Calculated properties

Crystal	Space group	System	experiment	Theory	Remark	Result
monoclinic Zr2(CN2)N2(2 1 -1) surface	P21/c	-	-	r2SCAN meta-GGA	-	surface energy 0.95 J/m2
monoclinic CaGeTe2	Pm	-	-	r²SCAN+rVV10	-	shear modulus 19 GPa; Young's modulus 49 GPa
ferroelectric lithium tantalate	-	-	smallest direct gap = 4.9 eV (298 K)	HSE06 hybrid DFT	-	computed least direct gap 5.46 eV
tetragonal dititanium oxide	P42/mnm	-	Ti2O (hexagonal, P-3m1): density = 5 g/cm³ (X-ray density)	r2SCAN meta-GGA	-	density 5.06 g/cm³; energy above competing phases 59 meV/atom; cohesive energy 6.00 eV/atom; states at Fermi level 0.57 per eV per atom
tetragonal Fe8Pd9Pt9	P4/m	-	-	r2SCAN meta-GGA	-	bulk modulus 208 GPa
orthorhombic Sr15Ni5O24	Pmmm	-	-	r2SCAN meta-GGA	-	centre of the filled O p states -1.73 eV
monoclinic W4Zn3	Cm	-	-	r2SCAN meta-GGA	-	density 14.56 g/cm³; energy above competing phases 17 meV/atom; cohesive energy 5.17 eV/atom; states at Fermi level 0.31 per eV per atom
BiMg2Se3F	P21/c	-	-	r²SCAN+rVV10	-	volume 22.1 Å³/atom
MnO	Pca21	-	MnO (Fm-3m): ordered moment = 5 μB (for Mn, neutron diffraction)	r²SCAN+U	-	largest atomic moment 4.00 μB; magnetisation 0.00 T; lead of parallel spins over the best other order -129 meV per magnetic atom
orthorhombic Li2IrTeSe5	P212121	-	-	r2SCAN meta-GGA	-	formation energy -0.59 eV/atom
rhombohedral NaBa4YIr2O12	R-3m	-	-	r2SCAN meta-GGA	-	energy to give off O2 3.75 eV per molecule; mass that the first step gives off as O2 2.6 %
monoclinic Fe2(P2O7)Cl2	C2	-	-	r2SCAN meta-GGA	-	largest atomic moment 3.76 μB; magnetisation 0.00 T; lead of parallel spins over the best other order -18 meV per magnetic atom
BaZnPtTe3	Pnma	-	-	r2SCAN meta-GGA	-	formation energy -0.91 eV/atom
monoclinic Ba3Y2P4	C2/c	-	-	r2SCAN meta-GGA	-	volume 33.5 Å³/atom
Co3(BO3)2	Pnnm	-	-	r²SCAN+U	the magnetic order is undecided	largest atomic moment 2.62 μB; magnetisation 0.33 T; lead of parallel spins over the best other order -8 meV per magnetic atom
BeCN2	Cc	-	-	derived from r²SCAN and from AFQMC on cohesion (with the RPA's size correction)	-	cohesive energy per volume by AFQMC 0.773 eV/Å³
orthorhombic ScHf3N5	Cmcm	non-spin-polarized	-	r2SCAN meta-GGA	-	density 9.99 g/cm³; cohesive energy 7.15 eV/atom
Cu2ZnGeS4	P-42m	-	Cu2ZnGeS4 (Pmn21): smallest direct gap = 2.38 eV (300 K, electrolyte electroreflectance)	HSE06 hybrid DFT	-	computed least direct gap 1.38 eV
MgTi4Mn2	R-3m	(01-12) surface	-	r2SCAN meta-GGA	-	work function 3.42 eV
MnCrBO4	Pnma	-	-	r²SCAN+U	-	bulk modulus 171 GPa
trigonal LiAg2F6	P3	-	-	HSE06 hybrid DFT	-	computed least direct gap 2.04 eV
orthorhombic SrLa2MnO6	Cmcm	-	-	r²SCAN+U	-	computed least direct gap 1.52 eV
Fe2ScSbS5	P21/m	-	-	r²SCAN+rVV10	-	net magnetic moment 0.00 μB/atom
triclinic BiCo2GaO5	P-1	-	-	r²SCAN+U+rVV10	-	largest atomic moment 2.57 μB; magnetisation 0.00 T; lead of parallel spins over the best other order -46 meV per magnetic atom